Ge2ZrSnO6 in P4/mmm was studied in evGW0@r²SCAN, where its theoretical E_g^dir equals 2.156 eV and its optical transition energy (median) equals 5.076 eV. Be₂PbS₃ in P3̄m1, #164 was studied in MACE-MPA-0 (machine-learned potential), where its volume per atom equals 16 Å³/atom. Within r²SCAN, TiMnCrO₆ in P312, #149 (+1.2% shear deformation between [0001] and [11̄00]) (remark: not the ground state) is found to have a highest spin moment of any atom of 2.783 μ_B. CaSbO₃ in C2/m, #12 was studied in r²SCAN, where its transverse sound velocity v_t of the polycrystalline aggregate equals 3.099 km s⁻¹ and its θ_D^el equals 435.0 K. Sn₂BiNbO₆ in R3, #146 was studied in mBJ, where its theoretical E_g^dir equals 2.538 eV. BN in F-43m was studied in LDA, where its volume per atom equals 6 Å³/atom. Measurements on it find a volume of 5.91 Å³/atom (diffraction). Within r²SCAN, Na₂CrO₄ in R3̄, #148 is found to have a theoretical energy gap of 3.3 eV. Pd5PbAs in P4/mmm was studied in r²SCAN, where its mass per unit volume equals 11.48 g cm⁻³, its mean NN distance equals 2.606 angstrom, its a equals 4.042 angstrom, its lattice parameter c equals 7.208 angstrom and its avg. NN distance at the As site (8 neighbors) equals 2.504 angstrom. Within rev-vdW-DF2, CoSCl in C2/m is found to have a mass per unit volume of 4.003 g cm⁻³, a mean NN distance of 2.239 angstrom, an a of 11.23 angstrom, a b-axis length of 3.231 angstrom, a lattice parameter c of 5.872 angstrom and a cell angle beta (conventional cell) of 99.91 degrees. Within WC, TiFeAs in P-62m is found to have a density of states within about 0.2 eV of the Fermi energy of 0.831 states/eV per atom. Within LDA, Hg2ZnSb2 in P3m1 (+1% biaxial strain in the (0001) plane, other dimensions held) is found to have a density of states within about 0.2 eV of the Fermi energy of 0.452 states/eV per atom. TiO2 in P42/mnm (on the lattice of SnO2) was studied in r²SCAN, where its C33 equals 266.6 GPa, its C44 equals 93.73 GPa, its Voigt-Reuss-Hill Poisson ratio ν_VRH equals 0.182, its v_L (polycrystal) equals 7.736 km s⁻¹, its transverse sound velocity v_t of the polycrystalline aggregate equals 4.824 km s⁻¹ and its θ_D^el equals 688.5 K. Experimentally, unstrained TiO2 (rutile, P42/mnm) has a C33 of 480 GPa (298 K), a C44 of 125 GPa (single crystal, 293 K), a Poisson's ratio of 0.28, a longitudinal speed of sound of 9.26 km/s (polycrystal, Hill average from single-crystal data), a transverse speed of sound of 5.14 km/s (polycrystal) and a Debye temperature of 758 K (single crystal, calorimetric, low-temperature limit, helium range).